Q: What does DFT-HSE06 give for Ba$_{6}$ThO$_{8}$ in Fm$\bar{3}$m?
A: The theoretical minimum direct band gap is 4.07 eV, the theoretical E$_{g}$^SOC is 3.83 eV, the volumetric mass density is 5.97 g cm⁻³ and the E$_{compound}$ − E$_{competing}$ phases is 21 meV atom⁻¹.

Q: What does DFT-HSE06 give for CdGaSbS in R3m?
A: The theoretical minimum direct band gap is 0.87 eV.

Q: What does DFT-HSE06 give for SrTiGeO$_{5}$ in P2$_{1}$/c?
A: The theoretical minimum direct band gap is 4.72 eV.

Task: estimate the DFT-HSE06 result for Al$_{4}$TiO$_{8}$ in C2/m.
Answer: theoretical minimum direct band gap 4.19 eV

Q: What does HSEsol give for orthorhombic SrBi$_{2}$Nb$_{2}$O$_{9}$?
A: The theoretical minimum direct band gap is 3.56 eV, the theoretical E$_{g}$^SOC is 3.58 eV, the volumetric mass density is 7.36 g cm⁻³ and the E$_{compound}$ − E$_{competing}$ phases is -18 meV atom⁻¹.
In the lab, it shows a band gap of 3.43 eV (powder, UV-visible absorption edge) and a density of 7.293 g/cm³ (orthorhombic Aurivillius, ceramic, X-ray density, XRD Rietveld refinement).

Task: estimate the HSEsol result for stannite Cu2ZnSiTe4 in I-42m.
Answer: theoretical minimum direct band gap 1.18 eV, volumetric mass density 5.85 g cm⁻³ and E$_{compound}$ − E$_{competing}$ phases -8 meV atom⁻¹
When it is measured, the band gap is 1.47 eV (stannite, 300 K, direct) and the density is 5.77 g/cm³ (stannite, 300 K, X-ray).

Q: What does DFT-HSE06 give for YHfCoAs2 in P63mc?
A: The theoretical minimum direct band gap is 0.28 eV.

Task: estimate the HSE06+D3 result for As$_{2}$S$_{3}$ in P2$_{1}$/c.
Answer: theoretical minimum direct band gap 2.75 eV, volumetric mass density 3.75 g cm⁻³ and E$_{compound}$ − E$_{competing}$ phases -30 meV atom⁻¹
In the lab, it shows a density of 3.5 g/cm³ (orpiment, specific gravity). In the lab, As2S3 (phase not stated) shows a smallest direct gap of 2.9 eV (single crystal, optical absorption and reflectivity).

Q: What does DFT-HSE06 give for Sr3InP3 in Pnma?
A: The theoretical minimum direct band gap is 1.45 eV.

Q: What does HSE06+D3 give for BiSnO2Br in I4mm?
A: The theoretical minimum direct band gap is 2.34 eV, the theoretical E$_{g}$^SOC is 1.75 eV and the volumetric mass density is 7.75 g cm⁻³.

Task: estimate the DFT-HSE06 result for M'-type LuTaO$_{4}$.
Answer: theoretical minimum direct band gap 6.10 eV and theoretical E$_{g}$^SOC 5.72 eV

Q: What does DFT-HSE06 give for K$_{3}$Tl(TeO$_{3}$)$_{2}$ in P$\bar{3}$?
A: The theoretical minimum direct band gap is 4.12 eV.

Task: estimate the HSE06+D3 result for K4ZnAs2 in R-3m.
Answer: theoretical minimum direct band gap 1.60 eV, volumetric mass density 2.58 g cm⁻³ and E$_{compound}$ − E$_{competing}$ phases 10 meV atom⁻¹

Q: What does DFT-HSE06 give for AgZn2InTe4 in I-4?
A: The theoretical minimum direct band gap is 1.29 eV, the volumetric mass density is 5.71 g cm⁻³ and the E$_{compound}$ − E$_{competing}$ phases is 9 meV atom⁻¹.

Q: What does DFT-HSE06 give for MgSn$_{2}$O$_{3}$ in Pnma?
A: The theoretical minimum direct band gap is 2.03 eV.

Task: estimate the DFT-HSE06 result for Ti$_{3}$GeO$_{8}$ in C222.
Answer: theoretical minimum direct band gap 3.96 eV and theoretical E$_{g}$^SOC 3.96 eV